In the lab, SiO2 (P41212) shows a volume of 14.40 Å³/atom (338 K, diffraction). Within PET-OMat-S (machine-learned potential), low cristobalite (SiO2) is found to have a V/N of 15 A^3/atom.

LiPd2FeO4 in C2/m ((010) plane strained biaxially by +3%) was studied in PET-OMat-S (machine-learned potential), where its V/N equals 12 A^3/atom.

As measured, ZnSe (F-43m) has a volume of 22.55 Å³/atom (diffraction). Within PET-MAD-S 1.6 (machine-learned potential), 6H-ZnSe in P63mc is found to have a V/N of 23 A^3/atom.

Measurements on Sn (Fd-3m) find a volume of 34.19 Å³/atom (diffraction). Within DFT-PBEsol, α-Sn in Fd-3m is found to have a V/N of 35 A^3/atom.

ordered InAs0.5Sb0.5 in C222 was studied in DFT-PBE, where its V/N equals 26 A^3/atom.

ordered Hf0.6Zr0.4N in R-3m (under 4 GPa) was studied in DFT-PBEsol, where its V/N equals 11 A^3/atom.

Within PBE+D3(BJ), VSnSSe3 in P3m1 is found to have a V/N of 22 A^3/atom.

Within DFT-PBE, ordered Rb0.5Li0.5NbO3 in R3 is found to have a V/N of 17 A^3/atom.

In the lab, GaSe (P63/mmc) shows a volume of 24.24 Å³/atom (diffraction). γ-GaSe in R3m was studied in r²SCAN+D3(BJ), where its V/N equals 24 A^3/atom.

Sr2PdTeO6 in I4/m was studied in DFT-PBEsol, where its V/N equals 13 A^3/atom.

Pb2SnNbO6 in P4/mmm was studied in SevenNet-l3i5 (machine-learned potential), where its V/N equals 14 A^3/atom.

HfSTe in P-6m2 was studied in PBE+D3(BJ), where its V/N equals 25 A^3/atom.

Si2CN4 in Aea2 ((001) plane strained biaxially by +3.6%) was studied in DFT-PBE, where its V/N equals 14 A^3/atom.

Measurements on MgCo6Ge6 (P6/mmm) find a volume of 13.27 Å³/atom (diffraction). MgCo6Ge6 in P6/mmm was studied in DFT-PBE, where its V/N equals 13 A^3/atom.

Sn2O in I4_1/amd was studied in DFT-PBEsol, where its V/N equals 19 A^3/atom.

CoAg2Al in P3m1 was studied in DFT-PBEsol, where its V/N equals 15 A^3/atom.